Computed values

[the learned potential PET-OMATPES, at its own relaxed structure and not DFT's] CoAlBO4 (space group I-4): MLIP-relaxed volume = 10.14 Å^3/atom, MLIP formation energy (MLIP-relaxed structures) = -2.406 eV atom⁻¹, machine-learned force field energy above the hull of competing phases at MLFF-optimised geometries = 57 meV atom⁻¹
[PBE] NbNiP2 (space group Pnma): mass per unit volume = 6.40 g/cm3, formation energy ΔE_cp relative to the most competing phases = -17 meV atom⁻¹, energy of cohesion = 5.45 eV atom⁻¹, electronic DOS g(E_F) = 0.34 per eV per atom [measured: density 6.25 g/cm³ (orthorhombic, directly measured density)]
[r2SCAN+rVV10] Zn(OH)2 (space group Pmn21): mass per unit volume = 3.89 g/cm3, energy of cohesion = 3.68 eV atom⁻¹ [measured: Zn(OH)2 (orthorhombic, P212121): density 3.053 g/cm³ (298 K)]
[r2SCAN] Eu3Rh8B6 (space group Fmmm): formation energy from the elements = -0.7 eV atom⁻¹
[r2SCAN] Ba3FeRuO7 (space group I4mm): volume = 15 Å^3/atom
[r2SCAN] CuFe2O4 (space group Cm): formation energy from the elements = -1.3 eV atom⁻¹ [measured: CuFe2O4 (tetragonal, I41/amd): formation enthalpy -969 kJ/mol, or -1.435 eV/atom (298 K)]
[RPBE] Cu2Mn3O8 (space group C2/m), compare: mixture: V_0 (RPBE) = 10.71 Å^3/atom, energy of formation E_f at the RPBE level = -1.197 eV atom⁻¹, maximum atomic moment m_max at the RPBE level = 2.46 μ_B [measured: volume 10.04 Å³/atom (diffraction)]
[r2SCAN] Li4Pt3O8 (space group C2/m): calculated band gap E_g = 1.4 eV
[r2SCAN+U] Cs7Co7O16 (space group P-4): net spin moment = 0.3 μB/atom
[r2SCAN+rVV10] Si2H6Te (space group Pnn2): volume = 16 Å^3/atom
[r2SCAN] MgV2Mo (space group Fm-3m): largest atom-resolved magnetic moment = 2.01 μ_B, magnetisation μ_0M = 0.00 T, Fermi-level spin polarization magnitude = 0.0 %
[r2SCAN] BaSr2Ti2O7 (space group I4/mmm), no spin: bulk modulus K = 150 GPa
[r2SCAN+rVV10] NaNbV2O8 (space group P21): formation energy from the elements = -2.6 eV atom⁻¹
[r2SCAN+rVV10] MoTeSe (space group P3m1): net spin moment = 0.0 μB/atom
[r2SCAN] TlCrO3 (space group R3c): net spin moment = 0.0 μB/atom
[r2SCAN] KNaAg2(CO3)2 (space group Cm): formation energy ΔE_cp relative to the most competing phases = 37 meV atom⁻¹
[r2SCAN+U] MnFe2TcO6 (space group R3): formation energy ΔE_cp relative to the most competing phases = 21 meV atom⁻¹
[r2SCAN+U+rVV10] Rb3Mo2Cl9 (space group R3m): net spin moment = 0.0 μB/atom
[r2SCAN] Li2Mg3Si2 (space group R3m): volume = 18 Å^3/atom
[r2SCAN] RbB5C (space group I4/mmm): formation energy from the elements = -0.1 eV atom⁻¹
[r2SCAN] LiPbIrF6 (space group P312): volume = 14 Å^3/atom
[PBEsol] NaLi5(CO3)3 (space group P1), compare: mixture: V_0 (PBEsol) = 9.75 Å^3/atom, E_form at the PBEsol level = -1.911 eV atom⁻¹
[r2SCAN] Na2Fe5O9 (space group P-3m1): largest atom-resolved magnetic moment = 3.66 μ_B, magnetisation μ_0M = 0.00 T, Fermi-level spin polarization magnitude = 0.0 %, E(lowest non-FM order) − E(FM) = -305 meV per magnetic atom
[r2SCAN] Ta2NiC2 (space group I4/mmm): net spin moment = 0.0 μB/atom
[PBE] LaMgZn (space group P-62m): net spin moment = 0.0 μB/atom
[r2SCANh] LiBeB3N4 (space group R3m): volume = 9 Å^3/atom
[r2SCAN] NaBaFe2O6 (space group P4/mmm): volume = 11 Å^3/atom
[r2SCAN] Ba3Dy4O9 (space group R32): volume = 17 Å^3/atom [measured: Ba3Dy4O9 (R3): volume 17.13 Å³/atom (diffraction)]
[PBE] BaEuGd2O5 (space group Cmcm): volume = 17 Å^3/atom
[r2SCAN] MnCo2H3 (space group Pmmm): largest atom-resolved magnetic moment = 2.92 μ_B, magnetisation μ_0M = 1.74 T, Fermi-level spin polarization magnitude = 17 %, E(lowest non-FM order) − E(FM) = 31.7 meV per magnetic atom
[PBE] AgNiF3 (space group Pm-3m): formation energy from the elements = -1.4 eV atom⁻¹
[r2SCAN] SrPt2Al3 (space group P6/mmm): net spin moment = 0.0 μB/atom